{"formula": "strontium palladium antimonide Sr2Pd2Sb3", "sg": "Cmcm", "xc": "r2SCAN+rVV10", "interband ε2 (3 eV)": 8.6, "interband ε2 (5 eV)": 6.7}
{"formula": "strontium silver gold arsenide Sr2AgAuAs2", "sg": "P-6m2", "xc": "r2SCAN+rVV10", "formation energy [eV per atom]": -0.99}
{"formula": "C18H21O6P", "sg": "P1", "xc": "r2SCAN+rVV10", "volume [Å³ per atom]": 9.2, "expt.": "volume 9.64 Å³/atom (100 K, diffraction)"}
{"formula": "cesium indium oxide CsInO2", "sg": "Pna21", "xc": "r2SCAN", "hole mass (along a) [m_e]": 4.2, "hole mass (along b) [m_e]": 8.4, "hole mass (along c) [m_e]": 11}
{"formula": "platinum telluride PtTe", "sg": "Cmcm", "xc": "r2SCAN", "field gradient Vzz (Te) [×10²¹ V/m²]": 14.7, "field gradient's asymmetry (Te)": 0.27}
{"formula": "CsMnGa2(PO4)3·2H2O", "sg": "C2/c", "xc": "r2SCAN+U", "hole mass (along a) [m_e]": 18, "hole mass (along b) [m_e]": 32}
{"formula": "V-Cr-Ru compound VCr2Ru", "sg": "F-43m", "xc": "r2SCAN", "log moment slope with log volume": 2.12, "hydrostatic bulk modulus [GPa]": 163}
{"formula": "HfZr3Mo8", "sg": "R3m", "xc": "r2SCAN", "unscreened plasma energy of free electrons [eV]": 5.02, "least unscreened plasma energy over polarisations [eV]": 4.92, "lowest plasmon [eV]": 10.44, "sunlight absorbed by an opaque piece [%]": 36, "daylight through a 10 nm film [%]": 11, "width of hyperbolic range [eV]": 0.00}
{"formula": "Co13Zn3", "sg": "Amm2", "xc": "r2SCAN", "volume [Å³ per atom]": 11.4}
{"formula": "Pt-Cu-Au compound Pt3Cu2Au", "sg": "Fddd", "xc": "r2SCAN", "mean Bader basin volume (Pt) [Å³]": 16.4, "mean Bader basin volume (Cu) [Å³]": 10.6, "mean Bader basin volume (Au) [Å³]": 16.8}
{"formula": "C20H18Br2O4", "sg": "P-1", "xc": "r2SCAN + spin-orbit coupling", "valence spin splitting [meV]": 0.00, "valence spin splitting coefficient α [eV Å]": 0.00, "conduction spin splitting [meV]": 0.00, "conduction spin splitting coefficient α [eV Å]": 0.00}
{"formula": "La2Pd3AuP4", "sg": "P-4m2", "xc": "r2SCAN", "absorption of a small sphere in water (400 to 700 nm) [μm²/μm³]": 15, "absorption of a small sphere in water (700 to 1350 nm) [μm²/μm³]": 8.0}
{"formula": "Y-Ni-Cu compound Y2NiCu", "sg": "Amm2", "xc": "r2SCAN", "width of hyperbolic range [eV]": 0.00, "mean interband ε2 from 800 to 2500 nm": 39}
{"formula": "MnGa2MoO8", "sg": "Cmmm", "xc": "r2SCAN+U", "mean Bader basin volume (Mn) [Å³]": 6.8, "mean Bader basin volume (Ga) [Å³]": 6.9, "mean Bader basin volume (Mo) [Å³]": 8.3, "mean Bader basin volume (O) [Å³]": 11.6}
{"formula": "Zr-Ti-Cu compound ZrTi4Cu", "sg": "P4/mmm", "xc": "r2SCAN", "absorption of a small sphere in water (400 to 700 nm) [μm²/μm³]": 16, "absorption of a small sphere in water (700 to 1350 nm) [μm²/μm³]": 3.8}
{"formula": "InSn2Sb", "sg": "I-42d", "xc": "r2SCAN+rVV10", "mean Bader charge (In) [e]": 0.17, "mean Bader charge (Sn) [e]": 0.09, "mean Bader charge (Sb) [e]": -0.35}